DFT results

We ran r²SCAN on orthorhombic KBa3Ge4 (space group Imm2, no. 44) and found that its energy of formation is -0.59 eV/atom.
We ran r2SCAN+rVV10 on orthorhombic LiBaLuO3 (space group Cmcm, no. 63) (temperature: 300) and found that its lattice thermal conductivity in its best direction at 300 K by the Boltzmann equation in r2SCAN is 7.02 W/(m K), its ratio of the lattice thermal conductivity in r2SCAN with dispersion forces at 300 K in the best direction to that in the worst is 2.5, its mean lattice thermal conductivity with one isotope of each element at 300 K by the Boltzmann equation in r2SCAN is 4.86 W/(m K), its mean width of the phonons, as a share of their frequency, in r2SCAN with dispersion forces at 300 K is 2.3 %, its share of the heat-carrying phonons' scattering that is by four-phonon collisions at 300 K by the Boltzmann equation in r2SCAN is 11 % and its free path beyond which half of the heat is carried at 300 K by the Boltzmann equation in r2SCAN is 13.5 nm.
We ran r²SCAN on Na3BO3 (space group Cmc21) and found that its energy above competing phases is -71 meV/atom.
We ran r²SCAN on rhombohedral Rh3CuH2 (space group R-3m, no. 166) and found that its energy of formation is 0.06 eV/atom.
We ran r2SCAN+rVV10 on Sc3MgN (space group Pm-3m) and found that its net moment is 0.00 μB/atom.
When orthorhombic Na2CdZnP2 (space group Pmmn, no. 59) is calculated with r²SCAN, the electronic permittivity by r2SCAN is 8.77.
We ran r2SCAN+rVV10 on rhombohedral Y6WO12 (space group R-3, no. 148) and found that its density is 5.94 g/cm³, its energy above competing phases is -10 meV/atom and its cohesive energy is 7.29 eV/atom. When Y6WO12 (Fm-3m) is measured, the density is 6000 kg/m³, or 6 g/cm³.
We ran r2SCAN+rVV10 on orthorhombic LuAu3 (space group Pmmn, no. 59) and found that its net moment is 0.00 μB/atom.
We ran r2SCAN+U, averaged at 300 K on rhombohedral Tl2CoFeO6 (space group R3, no. 146) and found that its mean hole mass is 2.56 mₑ.
When monoclinic Sr2PdC3 (space group P2/m, no. 10) is calculated with r²SCAN, the net moment is 0.00 μB/atom.
When hexagonal LaPdSn (space group P-62m, no. 189) is calculated with r²SCAN, the resistivity at 300 K of a square wire 8 nm wide in r2SCAN is 41.5 μΩ cm.
When rhombohedral Li2ReAl2 (space group R-3m, no. 166) is calculated with GGA-PBE, the net moment is 0.00 μB/atom.
When Mg3Ti2B2O4 (space group R-3m) is calculated with r²SCAN, the density is 4.19 g/cm³, the cohesive energy is 5.88 eV/atom and the states at Fermi level is 0.145 per eV per atom.
We ran HSE on hexagonal La3AgSiS7 (space group P6_3, no. 173) and found that its calculated band gap is 2.79 eV.
When trigonal ZnBN (space group P-3m1, no. 164) is calculated with r2SCAN+rVV10, the volume is 10.9 Å³/atom.
We ran r2SCAN+rVV10 on orthorhombic SrZnAsP (space group Imm2, no. 44) and found that its volume is 21.6 Å³/atom.
We ran r²SCAN on monoclinic NaAu(SO4)2 (space group P2_1/c, no. 14) and found that its density is 4.17 g/cm³, its energy above competing phases is -27 meV/atom and its cohesive energy is 4.05 eV/atom.
We ran GGA-PBEsol on rhombohedral AuSn3Sb6 (space group R-3m, no. 166) (wavelength: 633, thickness: 10) and found that its least plasma energy over polarisations is 7.03 eV, its ratio of the second-greatest to the greatest of the three principal plasma energies is 0.97, its reflectance at 633 nm is 91 %, its plasmonic quality −ε1/ε2 at 633 nm is 3.00, its lightness L* is 96 and its redness a* is 0.00.
When orthorhombic KLa2CuTeS3 (space group Cmcm, no. 63) is calculated with r²SCAN, the energy of formation is -1.83 eV/atom.
When LuCuSi (space group P63mc) is calculated with GGA-PBEsol, the volume is 16.6 Å³/atom. As measured, LuCuSi (P63/mmc) has a volume of 17.33 Å³/atom (diffraction).
When hexagonal BaPd (space group P6_3/mmc, no. 194) is calculated with r²SCAN, the energy of formation is -0.59 eV/atom.
We ran HSE on tetragonal KAgSe (space group P4/nmm, no. 129) and found that its net moment is 0.00 μB/atom.
When cubic La6PbBi (space group Fm-3m, no. 225) is calculated with r²SCAN, the calculated band gap is 0.00 eV.
When Be4TeO7 (space group F-43m) is calculated with HSE, the energy of formation is -2.24 eV/atom.
When orthorhombic In4S3 (space group Pnnm, no. 58) is calculated with r²SCAN, the net moment is 0.00 μB/atom.
When tetragonal SbBO4 (space group I-4, no. 82) is calculated with HSE, the calculated band gap is 4.82 eV.
We ran r²SCAN on orthorhombic ScZr3Ni2 (space group Cmmm, no. 65) and found that its volume is 18.4 Å³/atom.
We ran r²SCAN on Ba2SrWO6 (space group C2/m) and found that its electronic permittivity by r2SCAN is 4.10.
When cubic Sc5Ga3O12 (space group Ia-3d, no. 230) is calculated with r2SCAN, of the electrons alone, at long wavelengths, the refractive index is 2.070 and the birefringence is 0.000.
We ran r²SCAN on orthorhombic Ti2Se2S (space group Immm, no. 71) (remark: the magnetic order is undecided) and found that its largest atomic moment is 0.23 μB, its magnetisation is 0.00 T, its size of the spin polarisation at Fermi level is 0.0 % and its lead of parallel spins over the best other order is -0.5 meV per magnetic atom.
When monoclinic Sc4N3S (space group C2/m, no. 12) is calculated with r²SCAN, the resistivity at 300 K of a square wire 8 nm wide in r2SCAN is 42.3 μΩ cm and the product of density and phonon-limited resistivity at 300 K is 77.8 μΩ cm g/cm³.
We ran r2SCAN+rVV10 on tetragonal Sr2NbO4 (space group I4/mmm, no. 139) and found that its largest atomic moment is 0.31 μB, its magnetisation is 0.00 T, its size of the spin polarisation at Fermi level is 0.0 % and its lead of parallel spins over the best other order is -8 meV per magnetic atom.